Calculations on C14 PrOs2 with DFT-r2SCAN yield an interband ε2 at 3 eV of 21 and an interband ε2 at 5 eV of 9.9.
Calculations on KAs4O6I in P6/mmm with r2SCAN+rVV10 yield a Vzz(I) of 4.70 ×10²¹ V/m², an electric field gradient asymmetry η at the iodine nucleus of 0.00, an absolute value of eQV_zz/h at the iodine nucleus of 78.2 MHz and a highest-frequency I NQR line of 23.5 MHz.
With r2SCAN+rVV10, we obtain for RbAgThTe3 in Cmcm, No. 63 an electron effective mass m* of 0.93 m₀.
With r2SCAN+SOC, we obtain for C12H12N4 in C2/c, No. 15 a SOC-induced valence-band spin splitting of 0.00 meV, a valence-band spin-splitting coefficient α of 0.00 eV Å, a spin-splitting energy ΔE (CB) of 0.00 meV and a conduction-band spin-splitting coefficient α of 0.00 eV Å.
With DFT-r2SCAN, we obtain for Ca2MgAsP in Cmc21, No. 36 a stiffness coefficient c44 of 33.6 GPa, a stiffness coefficient c55 of 41.6 GPa and a stiffness coefficient c66 of 38.0 GPa.
With DFT-r2SCAN, we obtain for CuMnS2 in P-4m2, No. 115 a net magnetization of 1.00 Bohr magnetons per atom.
With r2SCAN+rVV10, we obtain for KSb in P21/c a modulus of elasticity in shear of 8.1 GPa, an E-modulus of 21.0 GPa, a transverse contraction ratio of 0.30, a density of 3.56 g/cc, a bulk modulus under hydrostatic loading of 17.8 GPa and an elastic anisotropy index Aᵁ of 1.4. Experiment gives it a density of 3.52 g/cm³ (X-ray).
With DFT-r2SCAN, we obtain for Ir3Zn8 in C2/m, No. 12 an interband ε2 at 3 eV of 10 and an interband ε2 at 5 eV of 14.
Calculations on SrPtGa3 in Cmcm with DFT-r2SCAN yield a DOS at EF of 0.26 per eV per atom.
With r2SCAN+rVV10, we obtain for K3Tl2US6 in P-1, No. 2 a net magnetization of 0.00 Bohr magnetons per atom.
With DFT-r2SCAN, we obtain for Ca6Sn2ON in Fm-3m, No. 225 a σ_abs/V for a small spherical nanoparticle in water at λ = 400–700 nm of 8.1 μm²/μm³ and a σ_abs/V for a small spherical nanoparticle in water at λ = 700–1350 nm of 10 μm²/μm³.
Calculations on Y6TeSe5 in C2/m, No. 12 with r2SCAN+rVV10 yield an occupied Se 4p band center relative to the Fermi level of -5.30 eV.
Calculations on BaTcBr6 in C2/m, No. 12 with r2SCAN+rVV10 yield a mean Bader effective charge QB of Ba of 1.63 e, a mean Bader effective charge QB of Tc of 1.42 e and a mean Bader effective charge QB of Br of -0.51 e.
Calculations on Y5Pd2 in C2/c, No. 15 with DFT-r2SCAN yield a Vzz(Pd) of 11.2 ×10²¹ V/m², an electric field gradient asymmetry η at the palladium nucleus of 0.83, an absolute value of eQV_zz/h at the palladium nucleus of 178 MHz and a highest-frequency Pd NQR line of 48.4 MHz.
With DFT-r2SCAN, we obtain for Fe3Pd5 in Cmmm, No. 65 (remark: metallic, and in good metals electrons carry most of the heat) a bulk-to-shear modulus ratio of 2.74, a longitudinal sound velocity of 5.09 km s⁻¹, a transverse speed of sound of 2.52 km s⁻¹, an average acoustic velocity of 2.83 km s⁻¹, a characteristic Debye temperature Θ of 349 K and an amorphous limit of the lattice thermal conductivity of 0.97 W m-1 K-1.
Calculations on Na3RhCl6 in P-31c, No. 163 with r2SCAN shifted to the HSE06 gap yield a direct absorption edge (α = 1 μm⁻¹) of 3.71 eV, a calculated E_onset − Eg of 0.09 eV, a direct absorption edge (α = 10 μm⁻¹) of 3.84 eV, an α at 589 nm (direct transitions only) of 0.00 per μm and an ideal PCE at 0.5 μm absorber thickness (direct transitions only) of 0.6 %.
With DFT-r2SCAN, we obtain for Y3Ag4Zn4 in Immm, No. 71 a Bader volume averaged over Y sites of 16.7 Å³, a Bader volume averaged over Ag sites of 23.3 Å³ and a Bader volume averaged over Zn sites of 19.8 Å³.
Calculations on Sr5Bi2Sb2 in Cmce, No. 64 with r2SCAN+rVV10 yield an absolute value of eQV_zz/h at the antimony nucleus of 638 MHz and a highest-frequency Sb NQR line of 191 MHz.
With DFT-r2SCAN, we obtain for HfCoB3 in Cmcm, No. 63 a real part of the dielectric function at 633 nm of 7.4 and an imaginary dielectric function ε2(633 nm) of 20.
Calculations on C5H8N2O5 in P-1, No. 2 with r2SCAN+rVV10 yield a mean atomic volume of 8.4 A^3/atom. As measured, C5H8N2O5 (P-1) has a volume of 8.94 Å³/atom (294 K, diffraction).
Calculations on Y8GeP3Te4 in R-3m with r2SCAN+rVV10 yield a Bader volume averaged over Y sites of 16.1 Å³, a Bader volume averaged over Ge sites of 34.3 Å³, a Bader volume averaged over P sites of 32.0 Å³ and a Bader volume averaged over Te sites of 39.5 Å³.
With DFT-r2SCAN, we obtain for Ti3WIr2 in P4/mmm, No. 123 a mean Bader effective charge QB of Ti of 1.42 e, a mean Bader effective charge QB of W of -1.10 e and a mean Bader effective charge QB of Ir of -1.59 e.
With DFT-r2SCAN, we obtain for Mg6Pd2Ga in Immm a hyperbolic bandwidth of 0.00 eV and an absorptive part ε2 of the interband dielectric function averaged from 800 to 2500 nm of 60.
Calculations on RbVSe2 in Fddd, No. 70 with r2SCAN+rVV10 yield a shortest V–Se distance of 2.38 angstrom and a shortest Rb–Se distance of 3.58 angstrom.